{"formula": "molybdenum vanadium carbide (MoVC2)", "sg": "P63/mmc", "xc": "PBEsol+DMFT", "largest persistent d-electron local moment in the paramagnet [Bohr magnetons]": 0.383, "max. instantaneous d moment [Bohr magnetons]": 1.764, "m*/m_band": 1.359}
{"formula": "TaPt2", "sg": "Cmcm", "xc": "MACE-MPA-0 (machine-learned potential)", "average volume per atom [Å³/atom]": 16.3, "observed": "volume 15.90 Å³/atom (diffraction)"}
{"formula": "Ti3Zn2Ga intermetallic", "sg": "P4/mmm", "xc": "AM05", "average volume per atom [Å³/atom]": 14.9}
{"formula": "scandium gold copper germanide (Sc2AuCuGe2)", "sg": "P3m1", "xc": "DFT-HSE06", "calculated band gap E_g [eV]": 0.00}
{"formula": "hafnium zirconium titanium nitride (Hf2ZrTiN4)", "sg": "Pmmm", "xc": "TM", "calculated band gap E_g [eV]": 0.00}
{"formula": "Rh2O3(II)-type indium(III) oxide", "case": "+1.5% biaxial strain in the (010) plane", "xc": "PBE0-1/3", "remark": "without LO-TO splitting", "ω_max(Γ) [cm^-1]": 624, "observed": "unstrained In2O3 (cubic bixbyite, Ia-3): highest zone-centre phonon 636.2 cm⁻¹ (single crystal, 10 K, Raman spectroscopy)"}
{"formula": "silver mercury zirconium telluride (Ag2HgZrTe4)", "sg": "I-42m", "xc": "DFT-r2SCAN", "remark": "without LO-TO splitting", "ω_max(Γ) [cm^-1]": 215}
{"formula": "ordered Mg0.4Zn0.6Se", "sg": "R3m", "xc": "DFT-PBEsol", "conduction-band effective mass [m₀]": 0.12}
{"formula": "TiPdGe", "sg": "P-62m", "xc": "rev-vdW-DF2", "remark": "without LO-TO splitting", "ω_max(Γ) [cm^-1]": 256}
{"formula": "GaAlPSb", "sg": "P-4m2", "xc": "DFT-PBEsol", "K_0 [GPa]": 66}
{"formula": "RbKPtC2", "sg": "P3m1", "xc": "DFT (LDA)", "average volume per atom [Å³/atom]": 23.2}
{"formula": "titanium niobium vanadium nitride (TiNb2V2N5)", "sg": "P3m1", "xc": "DFT-r2SCAN", "remark": "doubtful", "electrical resistivity at 300 K [uOhm cm]": 58.5}
{"formula": "TiPd2 intermetallic", "sg": "Immm", "xc": "DFT (LDA)", "remark": "doubtful: it relaxed to a cell whose proportions differ from the given one's by over 8%", "calculated band gap E_g [eV]": 0.00}
{"formula": "Si", "sg": "Ia-3", "case": "+5.4% shear strain between [001] and [110]", "xc": "MACE-MPA-0 (machine-learned potential)", "E_strained − E_unstrained [meV/atom]": 8.678, "shear stress [GPa]": 2.723}
{"formula": "LaNbO4 (lanthanum niobate)", "sg": "I41/amd", "xc": "PET-OMat-S (machine-learned potential)", "lowest ω_opt(Γ) (< 0 if imaginary) [cm^-1]": 92.70}
{"formula": "ordered Rb2Se0.5Te0.5", "sg": "R-3m", "case": "-3.6% biaxial strain in the (11-20) plane", "xc": "GW (G0W0@r²SCAN)", "calculated band gap E_g [eV]": 3.40}